## type-II clathrate Si, (111) facet
r2SCAN meta-GGA results
surface energy: 1.11 J/m2
experimental value: Si (phase not stated): surface energy 1.24 J/m² (single crystal, (111) face, 77 K, in liquid N2, cleavage)

## InBiS₂ (P3̄m1)
optB86b-vdW results
net magnetic moment: 0.00 μB/atom

## InHf₆Sb (Pm3̄), (210) facet
r2SCAN meta-GGA results
surface energy: 1.74 J/m2

## Fe₁₂Y₁₁C₁₈ (Pmm2)
r²SCAN+DMFT at 600 K with a fixed double counting, paramagnetic, with an assumed rate for phonons results
resistivity at 600 K by DMFT: 227 μΩ cm

## Bi₂AlCaLi (P3m1)
HSE06 hybrid DFT results
volume: 28.1 Å³/atom

## NH₄Zn₄RhZr₃F₂₄ (P1)
HSE06 hybrid DFT results
calculated least direct gap: 4.37 eV
calculated band gap with spin-orbit coupling: 4.24 eV

## NbBO₄ (I4₁/a)
r2SCAN meta-GGA results
formation energy: -2.60 eV/atom

## Ag3TaSe4 (P-43m), carriers: holes, per-atom: 0.05
r2SCAN meta-GGA results
superconducting temperature with 0.05 holes per atom in r2SCAN: 0.0 K
superconducting temperature by anisotropic theory with 0.05 holes per atom in r2SCAN: 0.0 K
electron-phonon coupling λ with 0.05 holes per atom in r2SCAN: 0.19
logarithmic mean energy of the phonons that couple with 0.05 holes per atom in r2SCAN: 7.2 meV

## CdZn₃C₄N₈ (I4̄2m)
G₀W₀@r²SCAN, before the exciton results
calculated band gap by G0W0, before the exciton: 4.70 eV

## U₃K₂O₉ (P3̄m1)
r2SCAN meta-GGA results
bulk modulus: 151 GPa

## InCuS₂ (Pmc2₁)
r2SCAN meta-GGA results
formation energy: -0.64 eV/atom
experimental value: InCuS2 (I-42d): formation enthalpy -222 kJ/mol, or -0.574 eV per atom (give or take 0.034, from 902 to 1,110 K, by Knudsen-cell mass spectrometry)

## ScYTe₂Se₂ (P2₁/c), temperature: 600, bands: hse06, carriers: electrons, doping: 19
derived from AMSET without the carriers' screening of phonons (r²SCAN's bands fitted to HSE06's, with spin-orbit coupling), and from the phonons' Boltzmann equation (r²SCAN) results
peak figure of merit with electrons at 600 K for the lattice scaled from 300 K: 2.32

## Si2B7P7 (R3m), (01-12) surface
r2SCAN meta-GGA results
remark: may be polar
surface energy: 1.84 J/m2

## MgBe3GeN4 (P3m1)
r2SCAN meta-GGA results
bulk modulus: 192 GPa

## Ba2ZrPoO6 (Fm-3m)
r2SCAN meta-GGA results
net magnetic moment: 0.00 μB/atom

## IrB (F4̄3m)
r2SCAN meta-GGA results
shear modulus: 43 GPa
Young's modulus: 122 GPa